crystal & space group & system & measured & theory & remark & result \\
\hline
Mo2Se3Te & Pm, no. 6 & - & - & BEEF-vdW & - & density of electronic states g(E) within roughly 0.4 eV on either side of the Fermi level 0.307 states/eV per atom \\
LuLiSn2 intermetallic & P4/nmm, no. 129 & at the lattice parameters of LuZnSn2 & - & r2SCAN+D3(BJ) & - & density of electronic states g(E) within roughly 0.2 eV on either side of the Fermi level 0.480 states/eV per atom \\
calcia & - & - & volume 13.94 Å³/atom (298 K, diffraction) & r2SCAN+rVV10 & - & V/N 13.8 Å3/atom \\
scandium silver copper fluoride ScAgCu2F8 & I-4, no. 82 & +1.2% isotropic strain within the (001) plane & - & MACE-MPA-0 (machine-learned potential) & - & strain energy 1.412 meV/atom; average in-plane stress (tensile positive) 1.466 GPa \\
cubic potassium hexabromotellurate(IV) & Fm-3m, no. 225 & under uniaxial strain of -2% in the [001] direction & unstrained K2TeBr6 (P21/c): optical gap 2.17 eV (optical) & PBEsol+D3(BJ) & - & calculated bandgap 1.93 eV \\
In3GaTe2Se2 & R3m, no. 160 & +1.2% isotropic strain within the (0001) plane & - & rev-vdW-DF2 & - & V/N 32.0 Å3/atom \\
SnSi3O6 & R3, no. 146 & R3-ordered, unlike-pair fraction 54% & - & rev-vdW-DF2 & - & relative energy vs. the R3 ordering with 46% heteroatomic pairs -475.6 meV/atom \\
sodium lithium manganese sulfide NaLiMnS2 & Cm, no. 8 & - & - & DFT (PBEsol) & - & formation energy -0.99 eV/atom \\
HfZr2Se6 & P-31c & - & - & optB86b-vdW & - & me* 0.46 m0 \\
Ru3Pt2NiAl2 & P4/mmm & - & - & DFT (PBEsol) & - & V/N 13.3 Å3/atom \\
lead zinc telluride PbZn4Te5 & R-3m, no. 166 & - & - & DFT (r2SCAN) & doubtful & density of electronic states g(E) within roughly 0.2 eV on either side of the Fermi level 0.243 states/eV per atom \\
Cr8Co & I4/mmm & +4.5% biaxial strain in the (001) plane & - & DFT (r2SCAN) & doubtful & a-axis lattice constant 8.848 Å; c 2.780 Å; mass per unit volume 7.246 g/cm^3; mean NN distance 2.492 Å; minimum distance from Cr to its nearest neighbors 2.491 Å; first-shell Cr bond distance (max.) 2.536 Å \\